* YVO4 [I41/amd], +1.5% uniaxial strain along [001], other dimensions held: r²SCAN calculated direct band gap 3.251 eV; vs expt.: unstrained YVO4 (I41/amd): band gap 3.5 eV
* tetragonal silicon disulfide, [110]–[001] shear strain: +2.25%: GGA-PBEsol calculated direct band gap 2.994 eV
* ordered In2Se2.5S0.5 [No. 8], uniaxially strained by -2.4% along [010]: optB88-vdW calculated direct band gap 0.699 eV
* GeSiO4 [I-4], on the lattice of SnSiO4: LDA+U calculated direct band gap 4.577 eV
* SnTi2SSe5 [No. 156], with the lattice vectors of Hf2SnSSe5: HSE06+D3(BJ) calculated direct band gap 0.706 eV
* ZrKCsF6 [No. 149], -4.5% equibiaxial strain in (10-10), other strain components zero: HSE calculated direct band gap 9.078 eV
* Zn2PbBeS4 [No. 121], with the lattice vectors of BeHgZn2S4: GLLB-SC calculated direct band gap 2.591 eV
* Al3BN2P2 [No. 115], (001)-plane biaxial strain: +1.6%: WC calculated direct band gap 0.578 eV
* VK3Se4 [No. 217]: DD-r²SCANH calculated direct band gap 2.773 eV
* strontium zinc oxide (SrZnO2) [No. 166], (0001)-plane biaxial strain: -1.2%: LC-ωPBE calculated direct band gap 9.922 eV; vs expt.: SrZnO2 (Pnma): band gap 3.95 eV (nanostructure, optical absorption edge)
* CdCu2GeSe2Te2 [No. 42]: HSE calculated direct band gap 0.580 eV
* 4H-zinc sulfide [No. 186], external pressure of 5 GPa: r²SCAN calculated direct band gap 3.024 eV; vs expt.: ZnS (4H, P63mc) at ambient pressure: band gap 3.85 eV
* PNO [No. 81]: HSE calculated direct band gap 6.142 eV
* AlIn2P2Sb [No. 156], with the lattice vectors of In2AlP2As: B1WC calculated direct band gap 1.375 eV
* NaGeCl3 [No. 161]: HSE calculated direct band gap 4.818 eV
* ordered GaAs0.5Sb0.5 [No. 115], +2.25% equibiaxial strain in (001), other strain components zero: r²SCAN (remark: doubtful: the gap is so narrow that the bands may be crossed or inverted) calculated direct band gap 0.143 eV; vs expt.: unstrained GaAs0.5Sb0.5 (alloy, F-43m): band gap 0.81 eV